First-principles data

HSE06@PBE gives AlGaO₃ (space group R32) (-2% biaxial strain in the (0001) plane) a calculated band gap of 6.22 eV. Experiment gives AlGaO3 (alloy, R-3c) a band gap of 6.45 eV (film, XPS energy-loss onset).

GFN1-xTB (tight binding) gives AlAs₂Ga₃P₂ (space group Cm) (-1.5% uniaxial strain along [001]) an energy relative to the unstrained cell of 1.401 meV/atom and a uniaxial stress, positive in tension of -1.349 GPa.

GGA-PBEsol predicts that Gd2SiWO8 (space group I-4) has a lattice constant a of 5.078 Å, a lattice constant c of 11.04 Å, a density of 7.635 g/cm³ and a mean distance to the nearest neighbour of 1.835 Å.

PET-OMat-S (machine-learned potential) predicts that Al₃Nb₃Ru₂ (space group Pmm2) has a formation energy of -0.33 eV/atom.

GGA-PBE predicts that PbSiSn (space group Pm) has a volume of 32.6 Å³/atom.

PBE+D3(BJ) gives ordered WSe₁.₇₅S₀.₂₅ (space group Cm) (-3% biaxial strain in the (001) plane) a lattice constant a of 25.29 Å, a lattice constant b of 3.167 Å, a lattice constant c of 5.694 Å, a density of 9.831 g/cm³, a mean distance to the nearest neighbour of 2.487 Å and a shortest distance from S to its first shell of neighbours of 2.399 Å.

PET-MAD-S 1.6 (machine-learned potential) gives Ge3C (space group C2/m) a formation energy of 0.58 eV/atom.

GW (G0W0 from PBE) predicts that cubic sodium tetraselenophosphate (space group I4̄3m) has a calculated smallest direct gap of 2.357 eV.

r²SCAN gives AlGa₂N₄Y (space group I4̄) (+0.8% uniaxial strain along [001]) a mean electron effective mass of 0.26 m_e.

CHGNet 0.3.0 (machine-learned potential) gives ordered In₀.₇₅Al₀.₂₅N (space group R3m) an elastic constant C44 of 11.26 GPa, a Poisson's ratio (Hill average) of 0.411, a Vickers hardness (empirical estimate) of 3.391 GPa, a longitudinal speed of sound in a polycrystal of 4.948 km/s, a transverse speed of sound in a polycrystal of 1.926 km/s and an elastic Debye temperature of 265.6 K.

GGA-PBE gives CdInAlO4 (space group R3m) (-2% uniaxial strain along [0001]) (remark: doubtful: the differences between the cells may be largely numerical noise or rounding) a hole mass (harmonic mean over directions) of 3.242 m_e.

LDA predicts that anti-NiAs-type niobium nitride has a volume of 10.5 Å³/atom. Experiment gives it a volume of 10.55 Å³/atom (diffraction).